| Formula | Symmetry | Case | Functional | Remark | Volume [Å³/atom] | observed |
|---|---|---|---|---|---|---|
| Zr2S3 | C2/m | - | SCAN | - | 20.4 | - |
| Ac2SeTeBr2 | P-3m1 | - | r2SCAN+rVV10 | - | 31.5 | - |
| C4H4N8 | P21/c | - | HSE06+D3 | - | 10.5 | volume = 10.18 Å³/atom (100 K, diffraction) |
| C5H11NO2 | P21/c | at 2 GPa | HSE06+D3(BJ) | - | 7.4 | C5H11NO2 (P21/c) at ambient pressure: volume = 8.79 Å³/atom (100 K, diffraction) |
| VSnS2Se2 | C2/m | - | rev-vdW-DF2 | - | 21.5 | - |
| MgZrNi2 | P42/mmc | - | DFT-PBEsol | - | 15.1 | - |
| HfSnPtSe6 | R3 | at 4 GPa | PET-OMat-S+D3(BJ) (machine-learned potential) | - | 21.8 | - |
| In3GaAl4SbAs7 | Pm | +1.2% biaxial strain in the (100) plane | PET-OMat-S (machine-learned potential) | - | 26.9 | - |
| Mo10B4AsP | I422 | +2% uniaxial strain along [100] | DFT (r2SCAN) | - | 12.7 | - |
| LiVSe2 | P-3m1 | at 4 GPa | PET-OMat-S (machine-learned potential) | - | 17.3 | - |
| LuTi3N4 | P63/mmc | - | HSE12s | - | 10.1 | - |
| Fe3Co4 | I4/mmm | - | MEAM (force field) | - | 11.6 | - |
| Pt2NiAl3 | Ibam | - | DFT (LDA) | - | 15.9 | - |
| BeCu2SiTeSe3 | P1 | - | DFT-PBEsol | - | 20.6 | - |
| Hg4Ag5 | I4/mmm | - | SevenNet-0 (machine-learned potential) | - | 20.4 | - |
| Cs3AuGe4 | Pmmn | - | DFT-PBEsol | - | 35.1 | volume = 35.69 Å³/atom (diffraction) |
| Ga2SnGeO7 | Cm | - | DFT (r2SCAN) | - | 12.2 | - |
| AuCd4 | I4/mmm | - | DFT-PBEsol | - | 19.8 | - |
| CaGa2Se2Te2 | Cccm | - | PET-OMAD-S (machine-learned potential) | - | 27.4 | - |
| SrAuAs | P-6m2 | -2.4% biaxial strain in the (0001) plane | DFT (LDA) | - | 23.0 | - |
| Zr4N4AtI3 | Pmm2 | - | PET-MAD-S 1.6+D3(BJ) (machine-learned potential) | - | 24.4 | - |
| W2Pb2S5Se3 | P3m1 | - | rev-vdW-DF2 | - | 21.9 | - |
| BaCrS2 | P4/nmm | - | DFT-PBEsol | - | 23.0 | - |
| In3AlN2As2 | P3m1 | - | DFT-PBEsol | - | 19.7 | - |
| Pt4Rh | I4/m | - | SevenNet-l3i5 (machine-learned potential) | - | 15.4 | - |
| C4H10 | P21/c | at 1 GPa | r2SCAN+D3(BJ) | - | 6.9 | - |
| Mg3ZnSe3Te | Pm | - | MACE-MPA-0 (machine-learned potential) | - | 27.9 | - |
| Cu2HgSiSeS2Te | Cm | - | SevenNet-l3i5 (machine-learned potential) | - | 22.8 | - |
| BeCuGaSe3 | P1 | Cm order with 71% unlike pairs | PET-OMat-S+D3(BJ) (machine-learned potential) | - | 19.9 | - |
| InGaAs2 | P3m1 | +2.4% biaxial strain in the (10-10) plane | GFN1-xTB (tight binding) | - | 26.0 | - |
| Al5C3N | P63mc | - | PET-MAD-S 1.6+D3(BJ) (machine-learned potential) | - | 11.2 | volume = 11.22 Å³/atom (diffraction) |
| FePtPd3Mn3 | Pmm2 | - | DFT-PBEsol | not the ground state | 14.0 | - |